First-principles data

Within HSE, rhombohedral Ba2B3S6I [R32] is found to have an electronic permittivity of 3.63, a lowest optical vibration at Γ of 36 cm⁻¹ and a highest vibration at Γ, with the longitudinal shift of 969 cm⁻¹.
orthorhombic CoLuC2 [Amm2] was studied in PBEsol, Reuss's bound at 300 K, where its Reuss bulk modulus at 300 K by PBEsol equals 170.3 GPa.
Within r²SCAN, beta-FeB [Pnma] is found to have a formation energy of -0.25 eV per atom. Experiment gives FeB (Pnma) a formation enthalpy of -71.2 kJ/mol (orthorhombic).
stannite Cu2ZnSiTe4 [I-42m] was studied in r2SCAN with spin-orbit coupling, where its share of the conduction edge's spins on one axis in r2SCAN equals 64 %, its overall share of the conduction edge's spins on one axis in r2SCAN equals 50 % and its valley splitting of the valence edge in r2SCAN equals 0.000 meV.
Within PBEsol with the coupling to phonons, L21 SnPd2Y is found to have a Sommerfeld coefficient γ of 10.64 mJ/(mol K²).
orthorhombic ZrKBO4 [Pnma] was studied in a learned potential, harmonic, on a structure that the potential relaxed and DFT didn't, where its lowest optical phonon at Γ (negative if imaginary) by a learned potential equals 17 cm⁻¹, its highest phonon at Γ without the LO shift by a learned potential equals 1322 cm⁻¹, its lowest phonon among the waves that double the cell (negative if imaginary) by a learned potential equals 41 cm⁻¹, its most imaginary phonon (negative, or 0 if there is none) by a learned potential equals 0 cm⁻¹, its top of the phonon spectrum by a learned potential equals 1393 cm⁻¹ and its mean phonon frequency by a learned potential equals 449 cm⁻¹.
Li8GeO6 [P63cm] was studied in r2SCAN, for one domain at 0 K, where its size of the longitudinal piezoelectric coefficient d along c equals 1.0 pC/N.
tetragonal PdNa2Cl4 [P4/m] was studied in r²SCAN, where its net magnetic moment equals 0.00 μB per atom.
Within r2SCAN+rVV10, trigonal Sn4Zn2As5 [P-3m1] is found to have a highest plasma frequency of any direction of 5.53 eV and a difference between the highest and the lowest plasma frequency of 1.31 eV.
Within AMSET in r2SCAN with spin-orbit coupling, trigonal Lu2O2S [P-3m1] (temperature: 300, carriers: holes, doping: 19) is found to have a Seebeck coefficient with 10¹⁹ holes per cm³ at 300 K by AMSET of 326 μV/K.
ScTe [Fm-3m] was studied in r²SCAN, where its density equals 5.62 g/cm³, its cohesive energy equals 4.41 eV/atom and its states at Fermi level equals 0.749 per eV per atom. Experiment gives ScTe (hexagonal, P63/mmc) a density of 5.65 g/cm³ (298 K).
Li2SrSnS4 [I-42m] was studied in r2SCAN+rVV10, where its computed least direct gap equals 2.95 eV. Experimentally, Li2SrSnS4 (I-42m) has a band gap of 3.1 eV (powder, optical absorption edge).